Computed values

NaLiTaNbO6 in R3; MACE-MPA-0 (machine-learned potential); shear modulus (Hill average) 36.11 GPa; Young's modulus (Hill average) 93.26 GPa; elastic constant C11 183.8 GPa; elastic constant C12 85.50 GPa; elastic constant C13 19.66 GPa; elastic constant C33 105.0 GPa
TlGaGe2Te2 in R3m; LDA; shear modulus (Hill average) 20.47 GPa; Young's modulus (Hill average) 51.01 GPa; elastic constant C11 79.43 GPa; elastic constant C12 22.15 GPa; elastic constant C13 14.93 GPa; elastic constant C33 48.84 GPa
OS3Zn4 in P-43m; PBE; shear modulus (Hill average) 34.12 GPa; Young's modulus (Hill average) 89.69 GPa; energy of mixing from ZnO and ZnS in the F-43m structure 68.97 meV/atom; Poisson's ratio (Hill average) 0.314; longitudinal speed of sound in a polycrystal 5.399 km/s; transverse speed of sound in a polycrystal 2.810 km/s
Hg4STe3 in P-43m; Stillinger-Weber (force field); shear modulus (Hill average) 15.90 GPa; Young's modulus (Hill average) 42.90 GPa; highest zone-centre vibration of the computed cell 321.1 cm⁻¹; energy of mixing from HgTe and HgS in the F-43m structure 15.33 meV/atom; Poisson's ratio (Hill average) 0.349; longitudinal speed of sound in a polycrystal 2.916 km/s
Fe7CoNi6 in P4/mmm; EAM (force field); shear modulus (Hill average) 51.04 GPa; Young's modulus (Hill average) 136.5 GPa; elastic constant C11 256.9 GPa; elastic constant C12 35.72 GPa; elastic constant C13 124.5 GPa; elastic constant C33 170.4 GPa
ScVSi2 (scandium vanadium silicide) in Pmc21; PET-OMat-S (machine-learned potential); shear modulus (Hill average) 82.19 GPa; Young's modulus (Hill average) 202.6 GPa; Poisson's ratio (Hill average) 0.233; longitudinal speed of sound in a polycrystal 7.583 km/s; transverse speed of sound in a polycrystal 4.476 km/s; elastic Debye temperature 593.6 K
SnGe (tin germanide) in P63mc; PET-OMAD-S (machine-learned potential); shear modulus (Hill average) 24.27 GPa; Young's modulus (Hill average) 62.36 GPa; elastic constant C11 81.63 GPa; elastic constant C12 32.84 GPa; elastic constant C13 28.74 GPa; elastic constant C33 91.14 GPa
Y2Sc2InN5 (yttrium scandium indium nitride) in C2/m; PET-OMat-S (machine-learned potential); shear modulus (Hill average) 106.0 GPa; Young's modulus (Hill average) 262.0 GPa
Ru-Rh-Co-Al compound RuRh2CoAl4 in P4mm; PET-OMat-S (machine-learned potential); shear modulus (Hill average) 107.3 GPa; Young's modulus (Hill average) 270.0 GPa; elastic constant C11 311.1 GPa; elastic constant C12 119.9 GPa; elastic constant C13 120.0 GPa; elastic constant C33 330.5 GPa
Pb5S3Te2 in R-3m; PET-MAD-S 1.6 (machine-learned potential); shear modulus (Hill average) 24.23 GPa; Young's modulus (Hill average) 62.30 GPa; elastic constant C11 79.57 GPa; elastic constant C12 27.64 GPa; elastic constant C13 38.74 GPa; elastic constant C33 66.77 GPa
CdMg2ZnO4 (cadmium magnesium zinc oxide) in Amm2; PBEsol; shear modulus (Hill average) 27.77 GPa; Young's modulus (Hill average) 76.92 GPa; highest zone-centre vibration of the computed cell 590.0 cm⁻¹; energy of mixing from CdZn3O4 and CdMg3O4 in the Amm2 structure 0.192 meV/atom; Poisson's ratio (Hill average) 0.385; longitudinal speed of sound in a polycrystal 5.764 km/s
C2GeSi3 in C2; SevenNet-0 (machine-learned potential); shear modulus (Hill average) 50.10 GPa; Young's modulus (Hill average) 134.7 GPa
In2GaAl2As5 (indium gallium aluminum arsenide) in R3m; PBEsol; shear modulus (Hill average) 33.49 GPa; Young's modulus (Hill average) 85.53 GPa; elastic constant C11 114.4 GPa; elastic constant C12 40.82 GPa; elastic constant C13 34.83 GPa; elastic constant C33 125.9 GPa
Ca3NSb in Pm-3m; PBE; shear modulus (Hill average) 49.16 GPa; Young's modulus (Hill average) 114.8 GPa; elastic constant C11 122.4 GPa; elastic constant C12 25.24 GPa; elastic constant C44 49.56 GPa
Co8FeS4Se4 in I4/mmm; PET-OMat-S (machine-learned potential); shear modulus (Hill average) 47.31 GPa; Young's modulus (Hill average) 125.6 GPa; highest zone-centre vibration of the computed cell 413.9 cm⁻¹; Poisson's ratio (Hill average) 0.327; longitudinal speed of sound in a polycrystal 5.416 km/s; transverse speed of sound in a polycrystal 2.745 km/s
L12 PdPt3; EAM (force field); shear modulus (Hill average) 64.08 GPa; Young's modulus (Hill average) 178.8 GPa; highest zone-centre vibration of the computed cell 182.5 cm⁻¹; energy of mixing from Pt and Pd in the Fm-3m structure 2.102 meV/atom; Poisson's ratio (Hill average) 0.395; longitudinal speed of sound in a polycrystal 4.378 km/s
Ag-Cu-In compound Ag3Cu3In2 in Pmm2; MACE-MPA-0 (machine-learned potential); shear modulus (Hill average) 13.72 GPa; Young's modulus (Hill average) 39.03 GPa; Poisson's ratio (Hill average) 0.423
Al2As3In2P in Amm2; PBEsol; shear modulus (Hill average) 33.54 GPa; Young's modulus (Hill average) 86.16 GPa
Mg-Ag compound MgAg in R-3m; PET-MAD-S 1.6 (machine-learned potential); shear modulus (Hill average) 17.99 GPa; Young's modulus (Hill average) 48.53 GPa; elastic constant C11 84.45 GPa; elastic constant C12 39.59 GPa; elastic constant C13 30.47 GPa; elastic constant C33 112.3 GPa
Ni-Cu compound Ni2Cu3 in Immm; MACE-MPA-0 (machine-learned potential); shear modulus (Hill average) 59.54 GPa; Young's modulus (Hill average) 157.6 GPa
IrCo2Ni in P3m1; PET-OMat-S (machine-learned potential); shear modulus (Hill average) 104.0 GPa; Young's modulus (Hill average) 267.6 GPa; elastic constant C11 376.6 GPa; elastic constant C12 145.8 GPa; elastic constant C13 117.5 GPa; elastic constant C33 360.7 GPa
Al3AsGa2P4 in R3m; PET-OMAD-S (machine-learned potential); shear modulus (Hill average) 42.06 GPa; Young's modulus (Hill average) 106.9 GPa; Poisson's ratio (Hill average) 0.271; Vickers hardness (empirical estimate) 6.351 GPa; longitudinal speed of sound in a polycrystal 6.329 km/s; transverse speed of sound in a polycrystal 3.546 km/s
NaAgF2 in Pm; SevenNet-l3i5 (machine-learned potential); shear modulus (Hill average) 9.68 GPa; Young's modulus (Hill average) 27.25 GPa
In2Ga2AlAs5 in R3m; PBEsol; shear modulus (Hill average) 32.39 GPa; Young's modulus (Hill average) 82.92 GPa; elastic constant C11 109.5 GPa; elastic constant C12 42.24 GPa; elastic constant C13 33.98 GPa; elastic constant C33 126.1 GPa
B1 hafnium nitride; PET-OMAD-S (machine-learned potential); shear modulus (Hill average) 159.6 GPa; Young's modulus (Hill average) 398.4 GPa; elastic constant C11 582.4 GPa; elastic constant C12 104.3 GPa; elastic constant C44 121.1 GPa; Poisson's ratio (Hill average) 0.248; vs experiment: shear modulus = 174 GPa (rock salt), Young's modulus = 530 GPa (fcc), C11 = 679 GPa (295 K, neutron scattering), C12 = 119 GPa (rock salt), C44 = 150 GPa (295 K, neutron scattering), Poisson's ratio = 0.25 (cubic)
Fe-Co-Mn-Ni compound Fe4Co6MnNi5 in Fmmm; PET-OMat-S (machine-learned potential); shear modulus (Hill average) 74.84 GPa; Young's modulus (Hill average) 192.4 GPa; highest zone-centre vibration of the computed cell 291.9 cm⁻¹; Poisson's ratio (Hill average) 0.286; longitudinal speed of sound in a polycrystal 5.370 km/s; transverse speed of sound in a polycrystal 2.941 km/s
Hf3Ti3O in Cm; MACE-MPA-0 (machine-learned potential); shear modulus (Hill average) 43.06 GPa; Young's modulus (Hill average) 116.5 GPa
spinel MgS4Y2; PBEsol; shear modulus (Hill average) 23.33 GPa; Young's modulus (Hill average) 62.66 GPa; elastic constant C11 88.02 GPa; elastic constant C12 55.61 GPa; elastic constant C44 29.79 GPa; Poisson's ratio (Hill average) 0.343
Mg4GaBi in R-3m; PET-MAD-S 1.6 (machine-learned potential); shear modulus (Hill average) 26.69 GPa; Young's modulus (Hill average) 66.32 GPa; elastic constant C11 80.91 GPa; elastic constant C12 22.88 GPa; elastic constant C13 25.23 GPa; elastic constant C33 77.78 GPa
NbMoAs2 in P21/m; PET-MAD-S 1.6 (machine-learned potential); shear modulus (Hill average) 71.82 GPa; Young's modulus (Hill average) 184.3 GPa
Y2Sc3N5 in I4/mmm; PBEsol; shear modulus (Hill average) 141.3 GPa; Young's modulus (Hill average) 339.2 GPa; elastic constant C11 376.7 GPa; elastic constant C12 96.93 GPa; elastic constant C13 91.92 GPa; elastic constant C33 383.3 GPa
GaInO3 (gallium indium oxide) in R-3; MACE-MPA-0+D3(BJ) (machine-learned potential); shear modulus (Hill average) 74.59 GPa; Young's modulus (Hill average) 196.7 GPa; elastic constant C11 302.2 GPa; elastic constant C12 146.8 GPa; elastic constant C13 113.5 GPa; elastic constant C33 277.2 GPa